First-principles data

At the r²SCAN level, Sr4AuIn3 (Pmm2) shows a V/N of 34 A^3/atom.

At the LDA level, cubic LaAlO3 shows a V/N of 10 A^3/atom. As measured, LaAlO3 (Pm-3m) has a volume of 11.11 Å³/atom (diffraction).

According to rVV10, monoclinic C2Cl6Zn (P2_1/c) (at 2 GPa) has a V/N of 21 A^3/atom.

According to r2SCAN+rVV10, trigonal In3GaN3Sb (P3m1) (+0.5% uniaxial strain along [0001]) has a V/N of 18 A^3/atom.